Computed values

## Cs2SnTeSe2 in C2/m
r2SCAN results
heat of formation: -1.0 eV per atom

## CaMnGeO4 in No. 62
r²SCAN+U results
bulk modulus K: 107 GPa

## BaCdS2 in No. 62, neutral vacant Cd site, at the Cd-rich extreme
r²SCAN+rVV10 results
E_f: 3.1 eV

## ZrPt8Be4 in I4/mmm, (110) surface
r2SCAN results
E_surf: 1.5 J m⁻²

## (101) FeGe surface in No. 123
r2SCAN results
E_vac − EF: 4.2 eV

## RbCu2NbSe2S2 in No. 40
r²SCAN+rVV10 results
V/N: 25 Å³ per atom

## (112) Ge2TeS3 surface in No. 82
r2SCAN results
E_surf: 0.4 J m⁻²

## (100) Cs2BaSiO4 surface in No. 14
r2SCAN results
valence band maximum below the vacuum level: 3.2 eV

## (10-10) PaGa3 surface in No. 194
r2SCAN results
E_vac − EF: 4.5 eV

## BiSbO3 in No. 62
r²SCAN+rVV10 results
heat of formation: -1.4 eV per atom

## (20-1) Y7Ga16Sb surface in No. 8
r2SCAN results
E_surf: 1.0 J m⁻²

## MoN2 in No. 194
r2SCAN results
bulk modulus K: 349 GPa
measured: MoN2 (3-layer polytype, R3m): bulk modulus = 77 GPa (powder, 300 K, synchrotron XRD in diamond-anvil cell)

## RaZn7Sc16O32 in No. 8
r²SCANh results
calculated smallest direct gap: 4.86 eV
theoretical density: 4.64 g/cc
decomposition energy (negative if stable): 70 meV atom⁻¹

## Zn9S8 in No. 44
r2SCAN results
theoretical density: 4.24 g/cc
cohesive energy (E_coh): 2.98 eV per atom

## Pa2CuAu3 in No. 25, neutral vacant Cu site
r2SCAN results
total magnetic moment difference (cell with one vacancy minus perfect cell): 0.12 Bohr magnetons

## Co2Ga4O9 in No. 12
r²SCAN+U results
theoretical density: 5.98 g/cc

## (001) CaThSi2 surface in No. 15
r2SCAN results
E_vac − EF: 2.4 eV

## Zr7AgGa2 in No. 123
PBEsol results
heat of formation: -0.3 eV per atom

## (10-17) Sc2SiTe surface in No. 166
r2SCAN results
E_vac − EF: 4.5 eV

## MgSO4 in No. 167
r2SCAN results
V/N: 12 Å³ per atom
measured: MgSO4 (Pnma): volume = 11.30 Å³/atom (4 K, diffraction)

## antipolar orthorhombic ZrO2
r2SCAN results
V/N: 12 Å³ per atom
measured: ZrO2 (P21/c): volume = 11.73 Å³/atom (298 K, diffraction)

## AgSO4 in Pnma
r2SCAN results
heat of formation: -1.0 eV per atom

## BiAsO3 in No. 18
r2SCAN results
bulk modulus K: 23 GPa

## Ba2CaB2N4 in No. 14
r²SCAN+rVV10 results
heat of formation: -1.3 eV per atom